Al5 As3 Sb2 (space group #160) by hybrid DFT (HSE06) => calculated minimum direct band gap 1.359 eV
Ge5 N8 Sn1 (space group #216), (001) in-plane biaxial strain of -1.6% by DFT (PBEsol) => calculated minimum direct band gap 1.839 eV
Hg1 Mg1 Te2 (space group #156) by DD-RSH-CAM => calculated minimum direct band gap 1.149 eV
Ba1 Ca1 Ga4 O8 (space group #44), at 10 GPa by DFT (PBEsol) => calculated minimum direct band gap 3.300 eV
SbP5 (space group Cm), on the lattice of AsP5 by HSE06+D3(BJ) => calculated minimum direct band gap 0.817 eV
Br1 F1 I1 La1 (space group #160) by r2SCAN+rVV10 => calculated minimum direct band gap 3.336 eV
Hf3N4 (space group C2/m) by optB86b-vdW => calculated minimum direct band gap 1.047 eV [experiment: Hf3N4 (I-43d): band gap = 2.05 eV (soft X-ray absorption and emission spectroscopy)]
Cl6 In1 K2 Tl3 (space group #5), keeping the K2Tl3InBr6 lattice by DD-RSH-CAM+SOC => calculated minimum direct band gap 4.747 eV